DFT results

Calculations on Ag3Nb4 (P6/mmm) (lattice fixed to that of Nb4Cu3) with DFT-r2SCAN yield a calculated band gap of 0.00 eV.
With PET-OMat-S (machine-learned potential), we obtain for FeV5 (Cmmm) a volume of 12.8 Å³ per atom.
With HSE06+D3, we obtain for C14H10Br2 (P2_1/c) (external pressure of 1.5 GPa) a volume of 10.4 Å³ per atom. In experiments on C14H10Br2 (P21/c) at ambient pressure, the volume is 11.83 Å³/atom (293 K, diffraction).
Calculations on Ti2CaO4 (Cmcm) with DFT-r2SCAN yield a density of states within about 0.4 eV of the Fermi level of 0.425 states/eV per atom.
Calculations on PbAu3Sr (P4/nmm) with SevenNet-0 (machine-learned potential) yield a volume of 26.0 Å³ per atom.
With DFT-r2SCAN, we obtain for SnAg2S2Te (Imm2) a mean electron mass of 0.09 electron masses.
Calculations on Zr3SSe3Te2 (P3m1) (+1.2% biaxial strain in the (0001) plane) with rev-vdW-DF2 yield a density of states within about 0.2 eV of the Fermi level of 0.236 states/eV per atom, an energy relative to the unstrained cell of 2.399 meV/atom and a mean in-plane stress, positive in tension of 1.288 GPa.
Calculations on Cr2Ta3 (I4/mmm) with DFT-r2SCAN yield a lattice constant a of 3.114 Å, a lattice constant c of 15.82 Å, a density of 14.00 g/cm³, a mean distance to the nearest neighbour of 2.656 Å, a shortest distance from Ta to its first shell of neighbours of 2.645 Å and a longest distance from Ta to its first shell of neighbours of 3.331 Å.
With DFT-r2SCAN, we obtain for BaPb (P63/mmc) a density of 6.246 g/cm³, a mean distance to the nearest neighbour of 3.442 Å, a lattice constant a of 5.749 Å, a lattice constant c of 6.400 Å and a mean distance from the Pb site to its 8 nearest neighbours of 3.564 Å.
Calculations on C7H11NO5 (P-1) (+1% uniaxial strain along [010]) with rVV10 yield a calculated band gap of 2.67 eV.
With DFT-PBEsol, we obtain for B2Al2AsSb3 (Fmm2) a density of states within about 0.2 eV of the Fermi level of 0.027 states/eV per atom.
Calculations on N-Nb2O5 (C2/m) (-1.5% biaxial strain in the (100) plane) with DFT-HSE06 yield a calculated band gap of 3.40 eV. When Nb2O5 (phase not stated) is measured, the band gap is 3.4 eV (n-type).